| Compound | Space group | Case | Method | Result | lab value |
|---|---|---|---|---|---|
| L12 LaSn3 | Pm-3m | - | PBE+D3 | Hill-averaged shear modulus G_H 31.08 GPa; E_Hill 79.24 GPa; c11 88.19 GPa; c12 43.86 GPa; c44 38.98 GPa; polycrystalline Poisson's ratio ν (Hill average) 0.275 | Young's modulus 64 GPa (nanoindentation), C11 70.5 GPa (295 K, inelastic neutron scattering), C12 42 GPa (295 K, inelastic neutron scattering), C44 33.5 GPa (295 K, inelastic neutron scattering) |
| CoOPdS | R3m, rhombohedral | +2% biaxial strain in the (11-20) plane | WC | cell volume per atom 12.8 Å³/atom | - |